When NaI (Fm-3m) is measured, the volume is 33.90 Å³/atom (diffraction). According to LDA, rock salt sodium iodide has a volume of 30.7 Å³/atom.

At the r²SCAN+D3(BJ) level, monoclinic TaPt₂Te₆ (#12) shows a formation energy of -0.33 eV/atom.

According to r2SCAN, monoclinic ordered MgSe₀.₂₅Te₀.₇₅ (#6) has a lowest optical phonon at the zone centre (negative if imaginary) of 43.19 cm⁻¹, a mean electronic relative permittivity of 4.823 and a long-wavelength refractive index (mean over directions) of 2.196.

At the PBEsol level, GeSi7 (Pmm2) (at 2 GPa) shows a computed smallest direct gap of 0.505 eV.

At the Stillinger-Weber (force field) level, trigonal ordered Cd₀.₅Hg₀.₅Se (#156) (-0.75% uniaxial strain parallel to [11̄00]) shows an energy relative to the unstrained cell of 0.344 meV/atom and a uniaxial stress, positive in tension of -0.519 GPa.

Experiment gives unstrained WS2 (P63/mmc) a smallest direct gap of 1.97 eV (spectroscopic ellipsometry). According to LDA, WS2 (P63/mmc) (+1.5% biaxial strain in the (0001) plane) has a computed smallest direct gap of 1.613 eV.

At the revTPSS level, cubic Ba₂TiZrO₆ (#225) (remark: doubtful: it includes the strain energy of another functional's geometry) shows a formation energy of -3.23 eV/atom.

In experiments on Fe0.5Ni0.5 (alloy, Fm-3m), the ordered moment is 2.54 μB (single crystal, for Fe, 300 K, disordered, neutron scattering). At the RPBE level, cubic NiFe (#221) shows a density of states within about 0.2 eV of the Fermi level of 1.604 states/eV per atom, a mean Fermi velocity of 2.478 10⁵ m/s, a spin polarisation near the Fermi level of -80.31 % and a largest spin moment on one atom of 2.855 μB.

According to rev-vdW-DF2, CaTiCo10 (P6/mmm) (remark: doubtful) has a magnetic moment of 1.11 μB/atom.

According to PBEsol, tetragonal ordered Ga₀.₈Al₀.₂N (#82) has a volume of 11.2 Å³/atom.

At the r2SCAN level, triclinic HgV₂P₄O₁₄ (#2) (under biaxial strain of -3% in the (010) plane) shows a largest spin moment on one atom of 1.812 μB.

According to rigid-ion Morse (force field), Si2GeO6 (C222) (+2.25% biaxial strain in the (001) plane) has a volume of 15.1 Å³/atom.

According to HSE06@PBE, hexagonal MoSeTe (#187) (under biaxial strain of -0.75% in the (0001) plane) has a computed smallest direct gap of 1.329 eV.

Measurements on unstrained ScAlO3 (Pnma) find a volume of 9.30 Å³/atom (293 K, diffraction). At the PET-OMat-S (machine-learned potential) level, monoclinic ScAlO₃ (scandium aluminate) (#12) (under biaxial strain of +0.75% in the (001) plane) shows a volume of 10.8 Å³/atom.

At the r2SCAN level, SrPbHf2Se6 (Amm2) shows a hole mass (harmonic mean over directions) of 0.286 m_e.

According to PBE, Ba3SrNb2O9 (P-3m1) (+3% biaxial strain in the (0001) plane, other dimensions held) (remark: doubtful) has a hole mass (harmonic mean over directions) of 1.890 m_e and an energy relative to the unstrained cell of 19.27 meV/atom.

At the PBE+D3(BJ) level, monoclinic Bi₂Sb₂S₃Te₃ (#8) shows a volume of 28.6 Å³/atom.

According to r2SCAN, tetragonal ordered Ge₀.₉Si₀.₁ (#119) (under biaxial strain of +1.2% in the (001) plane) has an energy relative to the unstrained cell of 2.573 meV/atom and a mean in-plane stress, positive in tension of 1.870 GPa.

According to HSE06, orthorhombic VOCl (vanadium(III) oxychloride) (#59) (under biaxial strain of -2.4% in the (001) plane) has a magnetic moment of 0.67 μB/atom.

At the GW (G0W0@PBE) level, trigonal ordered Cs₀.₅Rb₀.₅I (#164) (using the CsRbBr₂ cell parameters) shows a computed smallest direct gap of 6.324 eV.

According to PBEsol, SnGeSi4O12 (C2) (-2.4% biaxial strain in the (001) plane) (remark: doubtful) has a hole mass (harmonic mean over directions) of 4.325 m_e.

According to r²SCAN+rVV10, rhombohedral ordered In₀.₈Al₀.₂P (#160) has a hole mass (harmonic mean over directions) of 0.225 m_e.

According to PBEsol, tetragonal RuNi (#123) (remark: without LO-TO splitting) has a highest zone-center phonon of 244 cm-1.

According to r²SCAN+D3(BJ), monoclinic ordered GaSe₀.₆₂₅S₀.₃₇₅ (#8) (under biaxial strain of -2.4% in the (100) plane) has a volume of 22.5 Å³/atom.